Computed values

TaW2 [I4/mmm] | PET-OMAD-S (machine-learned potential) | shear modulus (VRH average) 94.71 GPa | modulus of elasticity (Hill average) 252.3 GPa | elastic constant C11 379.2 GPa | elastic constant C12 192.1 GPa | elastic constant C13 189.0 GPa | elastic constant C33 358.2 GPa
B2 AlNi, external pressure of 7.5 GPa | r2SCAN meta-GGA | density of states within about 0.2 eV of the Fermi energy 0.386 states/eV per atom | ⟨vF⟩ 7.711 10⁵ m/s
Ba₂OSe [P4/mmm] | DFT (PBEsol) | Debye temperature derived from elastic moduli 248.2 K
NaCl-type SrTe, external pressure of 0.5 GPa | DFT (PBEsol) | volume per atom 35 Å³/atom
cubic perovskite CsCdF3 [Pm-3m], +2% biaxial strain in the (001) plane | rSCAN | volume per atom 18 Å³/atom
AlAsBN [R3m], uniaxial strain ∥ [0001]: -2% | SCAN | energy difference ΔE with respect to the unstrained lattice 5.898 meV per atom | tension-positive uniaxial stress -7.614 GPa
hcp Ti, under biaxial strain of +0.8% in the (0001) plane | WC | volume per atom 17 Å³/atom; vs experiment: unstrained Ti (P63/mmc): volume 17.64 Å³/atom (diffraction)
cubic BAs [F-43m] | PBE+D3(BJ) | effective mass of electrons 0.29 m₀
ordered Ga₀.₅Al₀.₅N [P3m1] | GLLB-SC | effective mass of electrons 0.25 m₀
zinc blende OZn, under biaxial strain of +2.25% in the (001) plane | PW91 | calculated VBM–CBM gap 0.6 eV; vs experiment: unstrained OZn (zinc blende, F-43m): band gap 3.27 eV
GaAl2BN4 [I-42m] | DFT (PBEsol) | effective mass of electrons 0.38 m₀
zinc blende AsGa [F-43m], under +0.75% shear between [110] and [001] | GW (G0W0@PBE) | calculated VBM–CBM gap 1.2 eV; vs experiment: unstrained AsGa (cubic, F-43m): band gap 1.35 eV
Li8SnO6 [R-3] | DFT (PBEsol) | volume per atom 9 Å³/atom; vs experiment: volume 8.77 Å³/atom (diffraction)
Hf₂Ni [I4/mcm] | DFT (PBE) | volume per atom 18 Å³/atom; vs experiment: volume 17.95 Å³/atom (diffraction)
TaRhCo2 [P4/mmm] | optB88-vdW | density of states within about 0.2 eV of the Fermi energy 0.856 states/eV per atom | ⟨vF⟩ 3.074 10⁵ m/s
Zr2NbB6 [R-3m] | DFT (PBEsol) | formation energy from the elements -1.0 eV atom⁻¹
AsB₂N [P-4m2], under biaxial strain of -2% in the (001) plane | r2SCAN+rVV10 | volume per atom 9 Å³/atom
ordered In₀.₅Al₀.₅P [P3m1] | DFT (PBEsol) | B0 76 GPa
Al₃As₂P [P3m1] | HSE06+D3(BJ) | calculated VBM–CBM gap 2.1 eV
LiIn [Pm-3m] | DFT (PBEsol) | volume per atom 19 Å³/atom; vs experiment: LiIn (Fd-3m): volume 19.53 Å³/atom (diffraction)
hexagonal B₂Re | DFT (PBE) | volume per atom 9 Å³/atom; vs experiment: volume 9.08 Å³/atom (diffraction)
cubic Li₂S | DFT (PBEsol) | volume per atom 15 Å³/atom; vs experiment: volume 15.62 Å³/atom (diffraction)
CaZn2Sb2 [P-3m1], -1% biaxial strain in the (0001) plane | r2SCAN+D4 | energy difference ΔE with respect to the unstrained lattice 1.986 meV per atom | mean in-plane stress σ∥ (positive = tensile) -1.286 GPa
AlAs₂B [R3m] | PET-OMat-S (machine-learned potential) | volume per atom 19 Å³/atom